Computed values

Compound & Symmetry & Theory & Remark & Bulk modulus B0 [GPa] & expt. \\
\hline
Mn3SnAs & R-3m, rhombohedral & MACE-MPA-0 (machine-learned potential) & not the ground state; doubtful: it relaxed to a cell whose proportions differ from the given one's by over 8% & 69 & - \\
Ag2AlGaSe4 & I-4, tetragonal & PET-MAD-S 1.6 (machine-learned potential) & - & 54 & - \\
CuTa & Pm-3m, cubic & PBEsol & - & 206 & - \\
ordered InP0.5As0.5 & R-3m, rhombohedral & GFN1-xTB (tight binding) & - & 96 & - \\
Cs2BiPb3 & R-3m, rhombohedral & SevenNet-l3i5 (machine-learned potential) & - & 24 & - \\
MgCdZnO3 & Imm2, orthorhombic & MACE-MPA-0 (machine-learned potential) & - & 105 & - \\
L12 YAl3 & Pm-3m & vdW-DF-cx & - & 79 & - \\
rhombohedral GeSe & R3m & rev-vdW-DF2 & - & 42 & GeSe (Pnma): bulk modulus 37.9 GPa \\
NbSi7C8 & Cm, monoclinic & SevenNet-0 (machine-learned potential) & - & 195 & - \\
GaGe11 & Cm, monoclinic & PET-MAD-S 1.6 (machine-learned potential) & doubtful: it relaxed to a cell whose proportions differ from the given one's by over 8% & 60 & - \\
ordered Sn0.2Si0.8C & P3m1, trigonal & MACE-MPA-0 (machine-learned potential) & - & 193 & - \\
BaTaO3 & Pm-3m, cubic & SCAN & - & 196 & - \\